Simulation summary

With revTPSS, we obtain for orthorhombic Mo1 N2 Ti3 (Imm2, #44) (-3% biaxial strain in the (100) plane) a calculated Eg of 0.0 eV.

Calculations on a two-dimensional (2D) nanosheet of Ga1 Te1 (-1% biaxial strain in its plane) with DFT (PBEsol) yield a calculated Eg of 1.5 eV.

Calculations on monoclinic ordered W0.75Mo0.25Se1.5Te0.5 (Pm, #6) (-1.6% biaxial strain in the (001) plane) with HSE06@PBE yield a calculated Eg of 1.2 eV.

With DFT (PBE), we obtain for AuZn2Sn2 (Ccc2) (+1.5% uniaxial strain along [010]) a calculated Eg of 0.0 eV.

Calculations on orthorhombic Mg1 O3 Zn2 (Imm2, #44) (-2.4% uniaxial strain along [001]) with HSE06@PBE yield a calculated Eg of 3.3 eV. In experiments on Mg1 O3 Zn2 (alloy, P63mc), the band gap is 3.99 eV (film, optical transmission).

With rSCAN, we obtain for hexagonal Cd1 S2 Sn1 (P-6m2, #187) a calculated Eg of 0.0 eV.

With PBE+D3(BJ), we obtain for monoclinic I4 Zr1 (P2/c, #13) (+2.4% uniaxial strain along [100]) a calculated Eg of 1.7 eV.

With HSE06@PBE, we obtain for trigonal ordered Cd0.5Zn0.5S0.5Se0.5 (P3m1, #156) (on the lattice of MgZnSSe) a calculated Eg of 2.0 eV. When Cd0.5Zn0.5S0.5Se0.5 (wurtzite, P63mc) is measured, the band gap is 2.45 eV (film, 300 K, optical transmission).

Calculations on Li3N (P6/mmm) (-1% biaxial strain in the (0001) plane) with revPBE yield a calculated Eg of 1.1 eV. In experiments on unstrained Li3N (hexagonal alpha-Li3N, P6/mmm), the band gap is 2.18 eV (single crystal, optical measurement).

With HSE06@PBE, we obtain for orthorhombic ordered Hf0.75Zr0.25O2 (Amm2, #38) a calculated Eg of 6.4 eV.

Calculations on trigonal ordered KSnAs0.5Sb0.5 (P3m1, #156) (+2% uniaxial strain along [1-100], other dimensions held) with hybrid DFT (HSE06) (remark: doubtful: the step to a band edge, which was taken from another method's bands, may not hold here) yield a calculated Eg of 0.3 eV.

With PBE+D3(BJ), we obtain for trigonal ordered TiSTe0.5Se0.5 (P3m1, #156) a calculated Eg of 0.0 eV.